PBE predicts that orthorhombic ScTaB4 (Pmmm) (-0.5% biaxial strain in the (001) plane) has a density of states within about 0.2 eV of the Fermi energy of 0.114 states/eV per atom, a strain energy Es of 0.964 meV per atom and an average in-plane stress (tensile positive) of -3.167 GPa.
PBE+D3 gives hexagonal InBNP (P-6m2) (remark: doubtful) a C44 of 3.95 GPa and a Hill-averaged Poisson ratio of 0.323.
PBE gives orthorhombic Mn2FeCo (Pmmm) (remark: doubtful: it includes the strain energy of another functional's geometry) a formation enthalpy of 0.1 eV/atom.
rSCAN predicts that orthorhombic BiTaSe4 (Cmmm) (remark: doubtful: it includes the strain energy of another functional's geometry) has a formation enthalpy of -0.4 eV/atom.
LDA gives trigonal ordered Hf0.5Zr0.5Cl3 (P312) a mean atomic volume of 21 Å³ per atom.
PBEsol gives SnSi2C3 (I-4m2) (+2.4% biaxial strain in the (001) plane, other dimensions held) (remark: doubtful) a strain energy Es of 17.91 meV per atom.
PBE predicts that rhombohedral Y2InHf2N5 (R-3m) has a mean atomic volume of 14 Å³ per atom.
LDA predicts that tetragonal Cu2As (P4/nmm) (remark: doubtful: it includes the strain energy of another functional's geometry) has a formation enthalpy of 0.0 eV/atom.
PET-OMAD-S (machine-learned potential) predicts that cubic Ta3Ge (Pm-3n) (on the lattice of Ta3Sn) has an incompressibility of 138 GPa.
B3PW91 gives trigonal PbHgSe2 (P3m1) a computed bandgap of 1.4 eV.
HSE06@PBE predicts that hexagonal SiO2 (silicon dioxide) (P6222) has a computed bandgap of 7.4 eV. Experiment gives SiO2 (phase not stated) a band gap of 9.0 eV (300 K).
PBEsol gives α-boron suboxide an electron band mass of 0.33 m_e.
LDA gives gray arsenic a highest Γ-point phonon frequency of the simulation cell of 239.5 cm⁻¹.
GFN1-xTB (tight binding) predicts that orthorhombic AlB5N3P3 (Amm2) (at 1.5 GPa) has a mean atomic volume of 12 Å³ per atom.
PBEsol predicts that TiW2NbCo8 (R3m) has a magnetization M of 0.3 Bohr magnetons per atom.
PBE predicts that InGaO3 (R3c) (-3% biaxial strain in the (11-20) plane) has a mean atomic volume of 11 Å³ per atom. In experiments on unstrained InGaO3 (P63/mmc), the volume is 11.42 Å³/atom (diffraction).